| formula | symmetry | system | theory | remark | result | measured |
|---|---|---|---|---|---|---|
| V$_{2}$CuO$_{6}$ | P$\bar{1}$ | +1% uniaxial strain along [001], other dimensions held | WC | - | highest spin moment of any atom 0.552 Bohr magnetons | V2CuO6 (P-1): ordered moment 0.72 μB (for Cu, assuming one of two possible magnetic structures, extrapolated to 0 K, by neutron diffraction, on a powder) |
| ZnTeO4 | P2/c | - | PET-OMAD-S (machine-learned potential) | - | lowest Γ-point phonon frequency excluding acoustic modes (imaginary reported as negative) 113.5 cm⁻¹ | - |
| Ni3Si | Pm-3m | - | MACE-MPA-0 (machine-learned potential) | - | cell volume per atom 11 A^3/atom | - |
| WVNb | I4mm | - | PBEsol | - | cell volume per atom 15 A^3/atom | - |
| TaNi2B4 | Immm | - | LAK | doubtful: it includes the strain energy of another functional's geometry | formation enthalpy -0.4 eV atom⁻¹ | - |
| ordered NbS$_{0.75}$Se$_{1.25}$ | P3m1 | +2.4% uniaxial strain along [1-100] | v2-sregTM | - | calculated E$_{gap}$ 0.0 eV | - |
| PtRhAl2 | I-4m2 | - | PBEsol | - | formation enthalpy -0.9 eV atom⁻¹ | - |
| Ti2TaCu3 | Pmmm | - | HSE06 | doubtful: it relaxed to a cell whose proportions differ from the given one's by over 8% | formation enthalpy 0.1 eV atom⁻¹ | - |
| ZnHfMg | P4/nmm | - | N12 | - | lowest Γ-point phonon frequency excluding acoustic modes (imaginary reported as negative) 95.40 cm⁻¹ | - |
| ordered MgTe$_{0.2}$Se$_{0.8}$ | Immm | - | r2SCANh+SOC | - | calculated E$_{gap}$ 1.9 eV | - |
| NbMo3 | Immm | - | LDA | - | average DOS within approximately ±0.4 eV of the Fermi level 0.562 states/eV per atom | - |
| InZnCuSe$_{3}$ | Cm | - | HSE06 | doubtful | directionally averaged hole effective mass (harmonic mean) 0.290 m₀ | - |